Simulation summary

When Ba1 S6 Sn1 Sr4 in C2/m, monoclinic is calculated with DFT (PBEsol), the cell volume per atom is 27 Å³ per atom.

We ran DFT (r2SCAN) on Al1 C1 W2 in P6₃/mmc, hexagonal and found that its density of states N(E) averaged over approximately E_F ± 0.2 eV is 0.599 states/eV per atom, its Voigt–Reuss–Hill shear modulus is 102.8 GPa, its VRH-averaged elastic modulus E is 266.8 GPa, its elastic stiffness coefficient c11 is 320.4 GPa, its elastic stiffness coefficient c12 is 98.56 GPa and its elastic stiffness coefficient c13 is 213.9 GPa.

We ran MS0 on S4 Te2 Zr3 in P3m1, trigonal (remark: doubtful: it includes the strain energy of another functional's geometry) and found that its formation energy from the elements is -1.4 eV per atom.

We ran PET-MAD-S 1.6 (machine-learned potential) on Ga2 Hf5 N3 in R-3m, rhombohedral and found that its lowest zone-center optical phonon frequency (negative if imaginary) is 52.19 1/cm.

We ran GFN1-xTB (tight binding) on Si1 Sn1 in I-4, tetragonal and found that its elastic stiffness coefficient c44 is 34.93 GPa, its isotropic Poisson ratio (VRH) is 0.331, its H_V (empirical estimate) is 3.803 GPa, its longitudinal wave speed c_L in a polycrystal is 4.681 km/s, its transverse acoustic velocity v_T in polycrystalline form is 2.352 km/s and its Debye characteristic temperature from elastic data is 262.5 K.

In the lab, Cd0.5Zn0.5S0.5Se0.5 (wurtzite, P63mc) shows a band gap of 2.45 eV (film, 300 K, optical transmission). We ran r2SCAN0 on Cd1 S1 Se1 Zn1 in P6₃mc, hexagonal (biaxially strained by +2% in the (10-10) plane) and found that its calculated band-gap energy is 3.0 eV.

When Ge1 Ni1 in P6₃/mmc, hexagonal is calculated with DFT (LDA) (remark: doubtful: it includes the strain energy of another functional's geometry), the energy relative to the P213 phase is -126.8 meV atom⁻¹.

When Ga4 In1 N5 in Cm, monoclinic is calculated with DFT (r2SCAN), the minimum first-shell coordination distance d_min of Ga is 1.931 Å and the longest center-to-vertex distance in the Ga coordination polyhedron is 1.973 Å.

We ran WC on Pd1 S5 in C2/m, monoclinic (remark: doubtful: it includes the strain energy of another functional's geometry) and found that its formation energy from the elements is 0.0 eV per atom.

When TiAl3-type VPt₃ is calculated with DFT (r2SCAN), the longitudinal wave speed c_L in a polycrystal is 4.823 km/s, the transverse acoustic velocity v_T in polycrystalline form is 2.606 km/s and the Debye characteristic temperature from elastic data is 353.3 K.

We ran DFT (r2SCAN) on Co4 Ir1 Zr1 in F-43m, cubic and found that its elastic stiffness coefficient c44 is 83.28 GPa, its largest local spin magnetic moment μ_spin is 1.866 μB, its M_orb for the most magnetic atomic species is 0.066 μB, its isotropic Poisson ratio (VRH) is 0.332, its longitudinal wave speed c_L in a polycrystal is 5.399 km/s and its transverse acoustic velocity v_T in polycrystalline form is 2.707 km/s.

When PuGa2 in P6/mmm is calculated with DFT (PBEsol), the lowest zone-center optical phonon frequency (negative if imaginary) is 81.72 1/cm.

We ran MACE-MPA-0 (machine-learned potential) on B2 CuZr (+4.5% [111] uniaxial strain, lateral dimensions fixed) and found that its lowest zone-center optical phonon frequency (negative if imaginary) is 95.27 1/cm.

We ran DFT (PBEsol) on Pu1 Ru2 Si2 in Fmmm, orthorhombic ((001) plane strained biaxially by +3.6%, remaining dimensions unchanged) (remark: not the ground state) and found that its density of states N(E) averaged over approximately E_F ± 0.4 eV is 1.806 states/eV per atom, its largest local spin magnetic moment μ_spin is 4.960 μB, its strain energy E_s is 45.87 meV atom⁻¹ and its mean in-plane stress (negative in compression) is 11.87 GPa.

Experiment gives C12H12O4 (C2/m) a volume of 9.20 Å³/atom (293 K, diffraction). When C₁₂H₁₂O₄ in C2/m, monoclinic is calculated with SCAN+rVV10, the cell volume per atom is 8 Å³ per atom.

We ran HSE06+BSE on Cs2InH5 in P4/mmm (+2% uniaxial strain along [110], other dimensions held) and found that its binding energy E_b of the lowest-energy direct exciton is 0.602 eV.